HSE12s predicts that a two-dimensional crystal of MoTlOCl4 in C2 (N = 2 layers) has a maximum spin magnetic moment on a single atom of 0.509 Bohr magnetons.
r²SCAN predicts that Mn3Pt12Ga in P4/mmm has a maximum spin magnetic moment on a single atom of 4.136 Bohr magnetons.
GGA-PBEsol gives potassium plutonium chloride (K2PuCl6) in C2/m a maximum spin magnetic moment on a single atom of 3.951 Bohr magnetons.
r²SCAN gives a substitutional tungsten impurity at the tantalum site in indium tantalum oxide (InTaO4) in C2/m (sublattice concentration 1/6) (remark: doubtful: two programs disagree under PBEsol) a maximum spin magnetic moment on a single atom of 0.417 Bohr magnetons.
r2SCAN+rVV10 gives the (11-20) surface plane of lithium manganese iridium oxide (LiMnIrO6) in P312 (5.0 Å thick layer) a maximum spin magnetic moment on a single atom of 1.569 Bohr magnetons.
HSE gives In2MnTeO8 in Cmmm a maximum spin magnetic moment on a single atom of 2.780 Bohr magnetons.
When KMnF4 (P21/c) is measured, the ordered moment is 2.83 μB (for Mn, 1.5 K, neutron powder diffraction). PBEsol+U gives potassium manganese fluoride (KMnF4) in P21/c a maximum spin magnetic moment on a single atom of 3.743 Bohr magnetons.
r²SCAN predicts that the (11-20) surface plane of LaIrSbO6 in P312 (5.3 Å thick layer) has a maximum spin magnetic moment on a single atom of 0.415 Bohr magnetons.
GGA-PBEsol gives yttrium manganese tin oxide (Y2MnSnO6) in R3 a maximum spin magnetic moment on a single atom of 3.969 Bohr magnetons.
GGA-PBEsol predicts that cesium manganese oxide (Cs3MnO3) in P1 has a maximum spin magnetic moment on a single atom of 2.902 Bohr magnetons.
HSE gives the (010) surface of WVO4 in Pbcn (11.0 Å film) (remark: not the ground state) a maximum spin magnetic moment on a single atom of 2.240 Bohr magnetons.
r²SCAN predicts that the (11-20) surface plane of indium chromium oxide (InCrO2) in R-3m (6.0 Å thick layer) has a maximum spin magnetic moment on a single atom of 2.571 Bohr magnetons.
HISS predicts that the (100) surface of RhAg2F8 in C2/m (4.8 Å film) (remark: doubtful: the cells may be in different spin or electronic states, so their differences needn't come from the stated change) has a maximum spin magnetic moment on a single atom of 1.267 Bohr magnetons.
r²SCAN gives a substitutional magnesium impurity at the silver site in CsAgTeS3 in P21/c (sublattice concentration 1/4) a maximum spin magnetic moment on a single atom of 0.077 Bohr magnetons.
mBEEF gives a neutral vacancy on the chlorine sublattice (8-fold site) in α-Gd2NCl3 (supercell size: 24 atoms) a maximum spin magnetic moment on a single atom of 6.895 Bohr magnetons.
r2SCAN+D3(BJ)-ATM gives the (110) surface of Mg3Sc4Rh in P4/mmm (11.5 Å film) a maximum spin magnetic moment on a single atom of 0.430 Bohr magnetons.
HSE12s predicts that a two-dimensional crystal of Mo2VSe5Te in Cm (N = 2 layers) has a maximum spin magnetic moment on a single atom of 1.628 Bohr magnetons.
GGA-PBEsol predicts that the (100) surface of NiTa2O6 in P42/mnm (9.5 Å film) has a maximum spin magnetic moment on a single atom of 1.540 Bohr magnetons.
HSE06+D3(BJ) predicts that a substitutional antimony impurity at the vanadium site (next to 1 S and 5 Se) in Mo2V2S5Se3 in Pm (sublattice concentration 1/4) has a maximum spin magnetic moment on a single atom of 1.259 Bohr magnetons.
M06-SX predicts that potassium iron nickel chloride (K2FeNiCl6) in C2 has a maximum spin magnetic moment on a single atom of 3.641 Bohr magnetons.
LDA predicts that Mg11SbZn6S18 in P1 has a maximum spin magnetic moment on a single atom of 0.261 Bohr magnetons.
r²SCAN predicts that a substitutional vanadium impurity at the germanium site in spinel Ni2GeO4 (sublattice concentration 1/4) has a maximum spin magnetic moment on a single atom of 1.665 Bohr magnetons.
r²SCAN predicts that magnesium chromium gallium sulfide (Mg2Cr3GaS8) in R-3m (remark: not the ground state) has a maximum spin magnetic moment on a single atom of 2.909 Bohr magnetons.
r²SCAN predicts that the (001) surface plane of Tl2RuCl2Br4 in C2/m (11.7 Å thick layer) has a maximum spin magnetic moment on a single atom of 1.414 Bohr magnetons.
MS-B86bl predicts that Li3VOF5 in P1 has a maximum spin magnetic moment on a single atom of 1.047 Bohr magnetons.
HSE gives a (001) thin film of nickel zinc oxide (Ni4ZnO5) (around 7 Å thick, {110} surface in the parent cubic setting, substitutional Fe on the outermost Ni sites) a maximum spin magnetic moment on a single atom of 3.475 Bohr magnetons.
HISS predicts that Li2NiO6I in R3 has a maximum spin magnetic moment on a single atom of 1.303 Bohr magnetons.
HSE predicts that the (110) surface plane of Ba2PoMnO6 in Fm-3m (8.7 Å thick layer) (remark: not the ground state) has a maximum spin magnetic moment on a single atom of 3.558 Bohr magnetons.
r2SCAN+rVV10 predicts that the (001) surface plane of sodium molybdenum fluoride (NaMoF6) in Fm-3m (8.4 Å thick layer) has a maximum spin magnetic moment on a single atom of 0.584 Bohr magnetons.
As measured, GeCu2O4 (I41/amd) has an ordered moment of 0.89 μB (for Cu, roughly, at 2 K, by neutron diffraction, on a powder). r2SCAN+rVV10 predicts that GeCu2O4 in C2/c has a maximum spin magnetic moment on a single atom of 0.688 Bohr magnetons.
HSE06+D3(BJ) predicts that niobium manganese sulfide (NbMn2S6) in C2/m has a maximum spin magnetic moment on a single atom of 3.469 Bohr magnetons.
r²SCAN predicts that a substitutional zinc impurity at the boron site in Mg3BN3 in P4/mmm (sublattice concentration 1/8) has a maximum spin magnetic moment on a single atom of 0.123 Bohr magnetons.